MgCdZn<sub>2</sub>O<sub>4</sub> (I-4), substitutional P impurity at the O site, on 1 of 16 sublattice sites by r2SCAN meta-GGA (remark: doubtful) → theoretical largest energy gap near the Fermi level 0.300 eV
K<sub>2</sub>PdF<sub>4</sub> (P4/mmm), neutral K vacancy, calculated in a cell of 28 atoms by HSE06 hybrid DFT (remark: doubtful: a hybrid seldom loses a moment, so this one has probably kept a false state from its start) → theoretical largest energy gap near the Fermi level 3.577 eV, theoretical energy gap between occupied and unoccupied states 0.000 eV, total spin moment m<sub>s</sub> of the cell 0.000 μ_B, largest single-site spin moment (m<sub>max</sub>) 0.000 μ_B
NbCoGe (F-43m) by DFT (PBEsol) → theoretical largest energy gap near the Fermi level 1.087 eV, theoretical energy gap between occupied and unoccupied states 1.087 eV
KC<sub>2</sub>N<sub>2</sub>I (C2/m), neutral K vacancy, calculated in a cell of 24 atoms by DD-RSH-CAM (remark: doubtful: a hybrid seldom loses a moment, so this one has probably kept a false state from its start) → theoretical largest energy gap near the Fermi level 6.921 eV, theoretical energy gap between occupied and unoccupied states 0.000 eV, total spin moment m<sub>s</sub> of the cell 0.000 μ_B, largest single-site spin moment (m<sub>max</sub>) 0.141 μ_B
Ba<sub>2</sub>YAuO<sub>6</sub> (Fm-3m) by HISS → theoretical largest energy gap near the Fermi level 4.248 eV, theoretical energy gap between occupied and unoccupied states 4.248 eV
InGa<sub>6</sub>P<sub>7</sub> (R3m), substitutional Pb impurity at the Ga site (site 1 of 6), on 1 of 18 sublattice sites by HSE06 hybrid DFT → theoretical largest energy gap near the Fermi level 0.739 eV, theoretical energy gap between occupied and unoccupied states 0.128 eV, total spin moment m<sub>s</sub> of the cell 1 μ_B, largest single-site spin moment (m<sub>max</sub>) 0.117 μ_B
rhombohedral Sb<sub>2</sub>Te<sub>3</sub> (R-3m) by CAM-B3LYP → theoretical largest energy gap near the Fermi level 2.342 eV, theoretical energy gap between occupied and unoccupied states 2.342 eV; vs observed: band gap = 0.24 eV (rhombohedral tetradymite-type, 300 K, tunnelling spectroscopy)
Ni<sub>3</sub>ZnO<sub>7</sub> (R-3) by RS-DDH → theoretical largest energy gap near the Fermi level 2.353 eV, theoretical energy gap between occupied and unoccupied states 2.353 eV
Sn<sub>3</sub>GeS<sub>3</sub>Se<sub>5</sub> (Pm), substitutional Br impurity at the Se site (site 1 of 5), on 1 of 10 sublattice sites by r2SCAN+rVV10 → theoretical largest energy gap near the Fermi level 0.595 eV, theoretical energy gap between occupied and unoccupied states 0.000 eV
SrCuInS<sub>3</sub> (Cmcm), substitutional Br impurity at the S site (5-fold site), on 1 of 18 sublattice sites by r2SCAN+SOC → theoretical largest energy gap near the Fermi level 0.669 eV, theoretical energy gap between occupied and unoccupied states 0.000 eV
K5AuO2Te (P4/mmm) by HSE06 hybrid DFT → theoretical largest energy gap near the Fermi level 2.447 eV, theoretical energy gap between occupied and unoccupied states 2.447 eV
BaZnS<sub>2</sub>O<sub>8</sub> (P-3), neutral O vacancy (4-fold site), calculated in a cell of 36 atoms by HSE06 hybrid DFT → theoretical largest energy gap near the Fermi level 6.259 eV, theoretical energy gap between occupied and unoccupied states 6.259 eV